Simulation summary

* rhombohedral Ca3C16Cl2 in R-3m, #166: r2SCAN+rVV10 net moment 0.0 μB/atom
* tetragonal Sr2LaW2N6 in I4/mmm, #139: r2SCAN meta-GGA surface energy of the lowest termination of the easiest face 0.62 J/m², work function of the lowest termination of the easiest face 1.37 eV
* Cu2AuZn3 in Immm: r2SCAN meta-GGA energy of formation -0.1 eV/atom
* MoB2O6 in Pmn21: HSE06 hybrid DFT volume 13 Å³/atom
* Cs2O in Pnnm: HSE06 hybrid DFT calculated least direct gap 2.26 eV, calculated band gap with spin-orbit coupling 2.06 eV; vs experiment: Cs2O (R-3m): smallest direct gap 2.2 eV (powder, 4.2 K, optical absorption), band gap 2.0 eV
* Cu17AlP9 in I-4m2, (301) surface: r2SCAN meta-GGA surface energy 0.8 J/m2
* monoclinic Bi2Zr5O13 in P21/c, #14: r2SCAN meta-GGA bulk modulus 108 GPa
* Pd3Au3Zn2Al4 in Immm, (132) surface: r2SCAN meta-GGA surface energy 1.1 J/m2